We ran DFT-PBEsol on rhombohedral Zr3Ta3Al2 (R32, No. 155) and found that its volume per atom is 18.7 Å³/atom.

We ran SCAN+rVV10 on hexagonal TiCu2 (P6/mmm, No. 191) (remark: doubtful: the cell isn't fully relaxed) and found that its volume per atom is 12.7 Å³/atom.

We ran DFT-PBEsol on hexagonal Mn6CoNi (P-6m2, No. 187) ((2+2) SL) and found that its volume per atom is 10.2 Å³/atom.

When orthorhombic Hf4Co2NiPd (Pmm2, No. 25) ((1+1) SL) is calculated with DFT-r2SCAN, the volume per atom is 16.3 Å³/atom.

We ran DFT-HSE06 on orthorhombic CaMgPb2P4 (P222_1, No. 17) ((2+2) SL) and found that its volume per atom is 28.5 Å³/atom.

When B19 WIr (Pmma) is calculated with LAK, the volume per atom is 15.1 Å³/atom. In experiments on it, the volume is 14.78 Å³/atom (diffraction).

When orthorhombic Cs3CuAgI (Pmma, No. 51) ((2+2) SL) is calculated with MACE-MPA-0 (machine-learned potential), the volume per atom is 46.5 Å³/atom.

We ran DFT-PBEsol on rhombohedral Rb2KCu3AsP (R3m, No. 160) and found that its volume per atom is 25.1 Å³/atom.

We ran DFT-r2SCAN on rhombohedral ordered Hf2CTe0.5Se0.5 (R3m, No. 160) ((2+2) SL) and found that its volume per atom is 16.7 Å³/atom.

We ran PET-OMat-S (machine-learned potential) on CoSi (C2/m) and found that its volume per atom is 11.9 Å³/atom.

When tetragonal CeSeBr (P4/nmm, No. 129) is calculated with DFT-PBEsol, the volume per atom is 25.3 Å³/atom.

When monoclinic KTiO3 (C2/m, No. 12) is calculated with DFT-HSE06, the volume per atom is 12.3 Å³/atom.

When tetragonal ZnIn2GeAs4 (I-42m, No. 121) is calculated with PET-MAD-S 1.6 (machine-learned potential), the volume per atom is 25.4 Å³/atom.

When monoclinic Pd6CuAuIn2 (C2, No. 5) ((1+1) SL) is calculated with MACE-MPA-0 (machine-learned potential), the volume per atom is 16.3 Å³/atom.

We ran PET-OMAD-S+D3(BJ) (machine-learned potential) on orthorhombic ordered AgAl0.5Ga0.5S2 (P222_1, No. 17) ((2+2) SL) and found that its volume per atom is 20.2 Å³/atom.

When tetragonal Os4Ga (I4/m, No. 87) is calculated with DFT-r2SCAN, the volume per atom is 14.1 Å³/atom.